Computed values

crystal & symmetry & method & shear modulus G [GPa] & E [GPa] & measured \\
\hline
trigonal BaGeWO6 & P312 & r2SCAN & 42 & 112 & - \\
Hf5B6 & Cmmm & r2SCAN & 193 & 445 & - \\
orthorhombic ScP5O14 & Pnma & r2SCAN & 34 & 87 & - \\
Ti3GaC2 MAX phase & - & r2SCAN & 137 & 325 & - \\
trigonal BiInTeO6 & P-31c & r2SCAN & 62 & 162 & - \\
tetragonal intermetallic MgPdIn4 & I4/mcm & r2SCAN & 23 & 62 & - \\
monoclinic Cu2Ge3O8 & C2/m & r2SCAN+U & 79 & 205 & - \\
tetragonal platinum indium antimonide (Pt7InSb2) & I4/mmm & r2SCAN+rVV10 & 64 & 173 & - \\
rhombohedral potassium beryllium phosphide (K4BeP2) & R-3m & r2SCAN+rVV10 & 9 & 23 & - \\
monoclinic Ge5Te6 & C2/m & r2SCAN+D4 & 17 & 46 & - \\
orthorhombic yttrium hafnium oxide (Y2HfO5) & Pnma & r2SCAN & 107 & 272 & - \\
pyrite-type SiP2 & Pa-3 & r2SCAN & 89 & 214 & - \\
orthorhombic hafnium chromium silicide (HfCrSi) & Pnma & r2SCAN & 97 & 235 & - \\
orthorhombic tungsten manganese boride (WMn2B4) & Immm & r2SCAN & 210 & 502 & - \\
rhombohedral scandium indium sulfide (Sc2In2S) & R-3m & r2SCAN & 27 & 73 & - \\
orthorhombic intermetallic TiMnZnGa & Pmmm & r2SCAN & 66 & 163 & - \\
calcite-type vanadium borate & - & r2SCAN+U+rVV10 & 98 & 254 & - \\
orthorhombic magnesium iron titanium oxide (MgFeTi4O10) & Amm2 & r2SCAN & 70 & 186 & - \\
monazite-type lanthanum arsenate & - & r2SCAN & 47 & 123 & - \\
LaPdHg & P-62m & r2SCAN & 25 & 69 & - \\
cubic intermetallic V2NiGa & F-43m & r2SCAN & 63 & 165 & - \\
orthorhombic Nd4AsTe3 & Cmmm & PBEsol & 32 & 84 & - \\
cubic intermetallic LaYAl4 & F-43m & r2SCAN & 51 & 125 & - \\
triclinic Na5Mn3Sb2O10 & P1 & r2SCAN+U & 50 & 126 & - \\
Pd8InTe2 & P4mm & r2SCAN & 28 & 78 & - \\
B2 CaCd & - & r2SCAN & 22 & 54 & - \\
triclinic TlGeF3 & P1 & r2SCAN & 5 & 12 & - \\
ScGa2 & Imma & r2SCAN & 56 & 139 & - \\
tetragonal tin(IV) sulfide (SnS2) & P42/nmc & r2SCAN+rVV10 & 15 & 38 & - \\
tetragonal BeAl2SiN4 & I-42m & r2SCAN & 149 & 365 & - \\
B2 iron rhodium & - & r2SCAN & 86 & 227 & Young's modulus = 170 GPa (measured Young's modulus) \\
AgRuO4 & I41/a & r2SCAN & 18 & 49 & - \\